Calculated properties

Q: What does GGA-PBEsol give for ordered Zn0.5Cd0.5CO3 [R-3, rhombohedral]?
A: The direction-averaged hole mass m_h (harmonic mean) is 1.698 mₑ.

Q: What does GGA-PBEsol give for the potassium manganese fluoride KMnF3 [P4/mmm, tetragonal] (lattice parameters set to KFeF3 values) (remark: doubtful)?
A: The largest atomic spin magnetic moment is 4.042 Bohr magnetons.
In the lab, unstrained KMnF3 (Pnma) shows an ordered moment of 4.8 μB (for Mn, 10 K, neutron powder diffraction).

Q: What does PET-OMat-S (machine-learned potential) give for the platinum chromium oxide PtCrO2 [C2/m, monoclinic] (remark: doubtful)?
A: The B_0 is 182 GPa.

Task: estimate the SevenNet-0 (machine-learned potential) result for ordered Cd0.5Hg0.5S0.5Te0.5 [P4/mmm, tetragonal].
Answer: average volume per atom 25.8 Å³/atom

Task: estimate the DFT-LDA result for the calcium oxide CaO2 [I4/mmm, tetragonal] (lattice parameters set to SrO2 values).
Answer: calculated smallest direct gap 2.466 eV

Q: What does DFT-LDA give for the Au-Cu-Sn compound Au2CuSn3 [C2/m, monoclinic] (remark: doubtful: it includes the strain energy of another functional's geometry)?
A: The ΔH_f is -0.17 eV atom⁻¹.

Q: What does MACE-MPA-0 (machine-learned potential) give for AgScPBr [R3m, rhombohedral]?
A: The average volume per atom is 24.8 Å³/atom.

Q: What does GGA-PBEsol give for the tin silicide Sn5Si7 [Cm, monoclinic] (+2% equibiaxial strain in (001), other strain components zero)?
A: The mean density of states in a window of roughly ±0.4 eV centred on E_F is 0.097 states/eV per atom, the E_strained − E_unstrained is 9.474 meV/atom and the mean biaxial stress (tension positive) is 2.854 GPa.

Task: estimate the HSE06@PBE result for ordered Hf0.5Zr0.5SiO4 [I-4m2, tetragonal] (-1.5% biaxial strain parallel to (001)).
Answer: calculated smallest direct gap 7.552 eV

Task: estimate the DFT-LDA result for Si2C3 [I-4m2, tetragonal] (uniaxial strain ∥ [001]: +1.2%).
Answer: average volume per atom 9.2 Å³/atom

Task: estimate the GFN1-xTB (tight binding) result for C5Si7 [P3m1, trigonal].
Answer: mean density of states in a window of roughly ±0.4 eV centred on E_F 0.149 states/eV per atom

Task: estimate the GGA-PBE result for GePbCSn [Pmm2, orthorhombic].
Answer: average volume per atom 24.6 Å³/atom

Q: What does DFT-LDA give for ScIn2Sb2As [P-6m2, hexagonal]?
A: The average volume per atom is 32.3 Å³/atom.

Task: estimate the PET-MAD-S 1.6 (machine-learned potential) result for LaZr3Si4 [Pm] (-2.25% biaxial strain in the (001) plane).
Answer: E_strained − E_unstrained 12.64 meV/atom and mean biaxial stress (tension positive) -4.735 GPa

Q: What does WC give for the Co-Au-Sn compound CoAuSn8 [C222, orthorhombic]?
A: The average volume per atom is 23.7 Å³/atom.

Q: What does GGA-PBEsol give for ordered Ba0.5Sr0.5TiO3 [P4/mmm, tetragonal] (+1.5% biaxial strain parallel to (100)) (remark: doubtful)?
A: The direction-averaged hole mass m_h (harmonic mean) is 1.167 mₑ.

Task: estimate the Stillinger-Weber (force field) result for the mercury telluride HgTe [P6422, hexagonal].
Answer: lowest optical phonon frequency at Γ (imaginary shown as negative) 15.11 cm⁻¹

Q: What does GFN1-xTB (tight binding) give for ordered Ge0.125Si0.875C [Pm, monoclinic] (lattice parameters set to SnSi7C8 values)?
A: The electron band mass is 0.53 mₑ.

Q: What does GGA-PBEsol give for the beryllium bromide BeBr2 [P3121, trigonal]?
A: The ΔH_f is -1.11 eV atom⁻¹.
When BeBr2 (Ibam) is measured, the formation enthalpy is -88.4 kcal/mol (298 K).

Q: What does GGA-PBEsol give for Zr2AlN MAX phase (+0.8% biaxial strain parallel to (0001))?
A: The out-of-plane strain normal to (0001) is -0.592 %.

Task: estimate the rev-vdW-DF2 result for SnSi3C2Ge2 [Pmm2] (+3% biaxial strain in the (001) plane, other dimensions held).
Answer: mean density of states in a window of roughly ±0.2 eV centred on E_F 0.239 states/eV per atom

Q: What does r2SCAN+rVV10 give for VTa2NbN4 [P3m1] (at 4.5 GPa)?
A: The mean density of states in a window of roughly ±0.2 eV centred on E_F is 0.300 states/eV per atom.

Task: estimate the GGA-PBE result for Y3SiN4Br [P-43m, cubic] (+4.5% shear, axes [110] and [001]).
Answer: ⟨d_NN⟩ 2.102 Å, shortest Br–neighbor distance in the first coordination shell 2.612 Å and maximum distance from Br to its first-shell neighbors 2.755 Å

Q: What does PET-OMat-S (machine-learned potential) give for RuNi2Si6 [P-3m1] (+4.5% shear strain between [11-20] and [1-100])?
A: The E_strained − E_unstrained is 2.483 meV/atom and the stress in shear is 1.255 GPa.

Q: What does GGA-PBE give for ordered BaPd2P0.5Sb1.5 [P4mm, tetragonal]?
A: The calculated band-gap energy is 0.00 eV.

Task: estimate the GGA-PBE result for a two-dimensional crystal of ordered GaSe0.5S0.5 (in-plane ε_xx = ε_yy = +4%) (remark: doubtful).
Answer: CBM depth below vacuum 4.52 eV

Task: estimate the PET-OMat-S (machine-learned potential) result for the copper hafnium titanium phosphide CuHfTiP3 [Pmm2, orthorhombic].
Answer: polycrystalline shear modulus in the Voigt-Reuss-Hill approximation 27.05 GPa, Hill Young's modulus E_H 75.49 GPa, ν (Hill average) 0.395, longitudinal acoustic velocity (polycrystalline average) 4.794 km/s, isotropic aggregate V_S 1.995 km/s and Θ_D (elastic) 269.0 K

Q: What does r2SCAN+D3(BJ) give for ordered Ta0.5Nb0.5Se0.5S0.5Te [P3m1, trigonal] (pressure: 2 GPa)?
A: The mean density of states in a window of roughly ±0.4 eV centred on E_F is 0.699 states/eV per atom.

Q: What does LDA (VWN) give for the Li-In compound LiIn3 [Pm-3m, cubic]?
A: The mean density of states in a window of roughly ±0.2 eV centred on E_F is 0.440 states/eV per atom.

Q: What does HSE06@PBE give for wurtzite ZnTe?
A: The calculated band-gap energy is 1.94 eV.
In the lab, ZnTe (P63mc) shows a band gap of 2.3 eV (nanostructure, micro-photoluminescence of single nanowires at room temperature).

Task: estimate the GGA-PBEsol result for ordered AlAs0.5Sb0.5 [P3m1, trigonal] (remark: doubtful).
Answer: average volume per atom 26.0 Å³/atom

Task: estimate the GGA-PBEsol result for TlRbH2 [P4/mmm] (remark: doubtful).
Answer: elastic constant C44 5.19 GPa, ν (Hill average) 0.258, longitudinal acoustic velocity (polycrystalline average) 2.419 km/s, isotropic aggregate V_S 1.382 km/s and Θ_D (elastic) 170.0 K